Calculated properties

Mn6Co2CN [P4/mmm] by PET-OMat-S (machine-learned potential) => lowest zone-center optical phonon frequency (negative if imaginary) 85.75 cm^-1
Co2PBr [P-6m2] by MACE-MPA-0 (machine-learned potential) => lowest zone-center optical phonon frequency (negative if imaginary) 57.81 cm^-1
TiMo2SnSe8 [C2/m] by GFN1-xTB (tight binding) (remark: doubtful: it relaxed to a cell whose proportions differ from the given one's by over 8%) => lowest zone-center optical phonon frequency (negative if imaginary) -81.26 cm^-1
MgZn3S2Se2 [P3m1] by DFT-PBEsol => lowest zone-center optical phonon frequency (negative if imaginary) 43.35 cm^-1
HfZrSi2O8 [Cm] by DFT-r2SCAN => lowest zone-center optical phonon frequency (negative if imaginary) 117.5 cm^-1, mean clamped-ion dielectric constant 3.584, orientationally averaged refractive index in the long-wavelength limit 1.893
3R-MoTe2 [R3m] by optB88-vdW => lowest zone-center optical phonon frequency (negative if imaginary) 114.0 cm^-1
NaLuO2 [I41/amd] by DFT-PBE => lowest zone-center optical phonon frequency (negative if imaginary) 82.08 cm^-1
SnSe2, sheet, -1.2% uniaxial strain in its plane, at right angles to a shortest lattice vector by DFT-PBE => lowest zone-center optical phonon frequency (negative if imaginary) 104.0 cm^-1
rutile GeO2, +0.5% biaxial strain in the (001) plane by DFT-PBEsol => lowest zone-center optical phonon frequency (negative if imaginary) 152.5 cm^-1, mean clamped-ion dielectric constant 4.423, orientationally averaged refractive index in the long-wavelength limit 2.103 [lab value: unstrained GeO2 (P42/mnm): electronic permittivity 4.4 (along c); unstrained GeO2 (tetragonal, rutile, P42/mnm): refractive index 2.05]
TaNb2CN2 [P-6m2] by MACE-MPA-0 (machine-learned potential) => lowest zone-center optical phonon frequency (negative if imaginary) 96.25 cm^-1
Ge3C5 [P-43m] by DFT-r2SCAN => lowest zone-center optical phonon frequency (negative if imaginary) 232.1 cm^-1
beta-GaSe [P63/mmc], -2.25% biaxial strain in the (0001) plane by DFT (LDA) => lowest zone-center optical phonon frequency (negative if imaginary) 11.81 cm^-1
HfZrTi2Si4 [Pm] by SevenNet-0 (machine-learned potential) => lowest zone-center optical phonon frequency (negative if imaginary) 111.8 cm^-1
Zr2Tl3Al3 [P-4m2] by PET-OMAD-S (machine-learned potential) => lowest zone-center optical phonon frequency (negative if imaginary) 61.52 cm^-1
ordered Ga0.8Al0.2As [I-4] by PET-OMat-S (machine-learned potential) => lowest zone-center optical phonon frequency (negative if imaginary) 85.61 cm^-1
ZrS2 [P42/nmc] by DFT-PBE => lowest zone-center optical phonon frequency (negative if imaginary) -65.54 cm^-1